Calculations on Li2ZnGe3 [No. 156] with r2SCAN+rVV10 yield a bulk modulus B of 61 GPa.
With r2SCAN meta-GGA, we obtain for PbCu2SiS4 [No. 154] a crystal density of 5.09 g/cm3, an energy relative to competing phases of 17 meV per atom and a cohesion energy of 3.97 eV atom⁻¹. When PbCu2SiS4 (α, trigonal) is measured, the density is 5.0664 g/cm³ (calculated from X-ray cell).
Calculations on γ2-Mn5Al8 with r2SCAN meta-GGA yield a charge-current spin polarization Pj (majority spin positive) of -3 %, an ωp,min over all directions of 1.50 eV, a plasma frequency maximized over polarization directions of 1.67 eV, a resistivity–mean free path product of 39.2 10⁻¹⁶ Ω m², a ρ × λ (best axis) of 37.5 10⁻¹⁶ Ω m² and a highest ρλ among the transport axes of 43.0 10⁻¹⁶ Ω m².
With r2SCAN, against HSE06's band edges, we obtain for Ag(i) in Ca3SbBO3 [No. 194] a donor energy level below the bottom of the conduction band of 0.86 eV, an acceptor ionization energy ΔEA from the valence band edge of 2.23 eV and a depth ΔE of the deepest defect level from the closer of Ec and Ev of 0.86 eV.
With r2SCAN+rVV10, we obtain for CrSI [No. 59] a bulk modulus B of 31 GPa.
Calculations on H(i) in Ga2SnO4 [No. 40] with derived from HSE06, and from the study of a defect (r2SCAN, against HSE06's band edges) yield an energy of formation of singly positively charged hydrogen with the Fermi energy at the hydrogen donor level of 1.58 eV.
Calculations on a (20-1) slab of Pr2IrSi2 [No. 12] with r2SCAN meta-GGA yield a surface energy γ of 0.78 J/m².
Calculations on Ti2TaC2 [C2/c] with GGA-PBEsol yield a shear modulus of 136 GPa and an elastic modulus (E) of 334 GPa.
Calculations on potassium bismuth tungstate [No. 15] with HSE06 hybrid DFT yield a heat of formation of -1.99 eV atom⁻¹.
With r2SCAN+rVV10, we obtain for NbO(AsO4) [No. 85] a crystal density of 4.79 g/cm3, an energy relative to competing phases of -50 meV per atom and a cohesion energy of 5.56 eV atom⁻¹.
Calculations on the (10-12) surface of hcp Hf [P63/mmc] with r2SCAN+rVV10 yield a work function of 3.74 eV. When Hf (P63/mmc) is measured, the work function is 3.9 eV (commercially pure, 0.2-3% Zr).
Calculations on Ag8CoSn3Te4S8 [No. 42] with r2SCANh yield a largest atomic magnetic moment of 2.44 Bohr magnetons and a volume magnetization μ0M of 0.06 T.
Calculations on Fe4Ni5 [No. 123] with r2SCAN meta-GGA yield a total magnetic moment per atom of 1.69 μB/atom.
With an optimally tuned hybrid (PBE-based), we obtain for stannite copper magnesium tin sulfide a tuned fraction of short-range exact exchange of 24.4 % and a Wannier function spread (tuning orbital) of 3.64 Å².
With r2SCANh, we obtain for PbMg7Hg4Zn4S16 [No. 82] (ISPIN = 1) a heat of formation of -1.05 eV atom⁻¹.
Calculations on LaPd4Sb2 [No. 136] with r2SCAN meta-GGA yield a crystal density of 9.59 g/cm3, an energy relative to competing phases of 24 meV per atom, a cohesion energy of 4.41 eV atom⁻¹ and a N(EF) of 0.51 per eV per atom.
Calculations on AlSb3O6 [No. 36] with HSE06 hybrid DFT yield a theoretical min. direct gap of 4.18 eV and a theoretical Eg (with SOC) of 4.09 eV.
With r2SCAN meta-GGA, we obtain for Nb3AsSe3 [No. 176] a cell volume per atom of 21.8 Å³/atom.
With r2SCAN meta-GGA, we obtain for arsenopyrite-type RuSbTe [P21/c] a heat of formation of -0.36 eV atom⁻¹.
With r2SCAN meta-GGA, we obtain for Fe3B4 [Immm] (no spin) a theoretical energy gap of 0.00 eV.
Calculations on the (100) surface of LaEuMg4 [F-43m] with r2SCAN+rVV10 yield a surface energy γ of 0.93 J/m².
With r2SCAN+U, we obtain for Ca3FeAlZr2SiO12 [I-42d] a cell volume per atom of 12.3 Å³/atom.
With HSEsol, we obtain for Ba8NiNb7O28 [No. 8] a crystal density of 4.32 g/cm3 and an energy relative to competing phases of 185 meV per atom.
With r2SCAN meta-GGA, we obtain for Sm2Ru [No. 62] a cell volume per atom of 25.0 Å³/atom.
Calculations on Sr8Y3Cu8GaNb4O32 [Imm2] with r2SCAN+U yield a cell volume per atom of 12.3 Å³/atom.
Calculations on Cs2SiS3 [No. 12] with r2SCAN meta-GGA yield a theoretical min. direct gap of 3.41 eV.
Calculations on CsSc(SeO3)2 [Pnma] with r2SCAN+rVV10 yield a heat of formation of -1.94 eV atom⁻¹.
Calculations on Cd5Te4Se [No. 156] with r2SCANh yield a theoretical min. direct gap of 1.28 eV, a theoretical Eg (with SOC) of 1.01 eV, a crystal density of 5.66 g/cm3 and an energy relative to competing phases of 15 meV per atom. In the lab, Cd5Te4Se (alloy, F-43m) shows a band gap of 1.43 eV (photoluminescence).
Calculations on Mo7Sb8Se14 [No. 143] with r2SCAN meta-GGA yield a cell volume per atom of 28.5 Å³/atom.
Calculations on a (01-15) slab of Hf2TiN2 [No. 166] with r2SCAN meta-GGA yield a work function of 3.56 eV.
Calculations on PrPt3P [No. 129] with r2SCAN meta-GGA yield a particle elongation (Gibbs–Wulff construction) of 1.15, an ECS flatness of 1, a Wulff area ratio A_{hkl}/A_total for the dominant form of 90 %, a mean specific surface energy of the Wulff polyhedron of 1.06 J/m², a formation energy ΔEf for a 5 nm crystallite of -0.925 eV atom⁻¹ and a sphericity Ψ of the equilibrium particle shape of 0.88.
With r2SCAN+rVV10, we obtain for V [Pm-3n] (no spin) a cell volume per atom of 13.4 Å³/atom. In the lab, V (Im-3m) shows a volume of 13.82 Å³/atom (diffraction).